DFT results

Within HISS, GeSi2C2Sn in #119 (remark: doubtful) is found to have a calculated lowest direct bandgap of 0.586 eV. CaInAlTe4 in #125 was studied in DFT (LDA), where its calculated lowest direct bandgap equals 0.758 eV. Ca4ClF7 in Pm was studied in DD-PBE0, where its calculated lowest direct bandgap equals 9.958 eV. Within DFT-HSE06, CsKRb2Mg4As4 in #107 is found to have a calculated lowest direct bandgap of 1.824 eV, a hole eff. mass (directional harmonic avg.) of 0.628 mₑ, a shear modulus (VRH average) of 16.91 GPa, a VRH Young's modulus of 40.75 GPa, a stiffness matrix element C11 of 64.39 GPa and a stiffness matrix element C12 of 8.71 GPa. Li2CdGeBr6 in #146 (in the Li2CdSnBr6 lattice) was studied in TASK, where its calculated lowest direct bandgap equals 3.626 eV. Within DD-RSH-CAM+SOC, LiTl2AlF6 in #225 is found to have a calculated lowest direct bandgap of 6.938 eV. r-BN (pressurized to 4.5 GPa) was studied in DD-r2SCANH, where its calculated lowest direct bandgap equals 7.157 eV. In the lab, BN (hexagonal layered, P63/mmc) shows a smallest direct gap of 6.36 eV (film, 300 K, photocurrent excitation spectroscopy). Within DFT-HSE06, CdHgZn2Se4 in #156 (sheared by +6.75% between the [11-20] and [1-100] axes) is found to have a calculated lowest direct bandgap of 0.920 eV, a strain energy of 7.090 meV/atom and a shear stress τ of 1.283 GPa.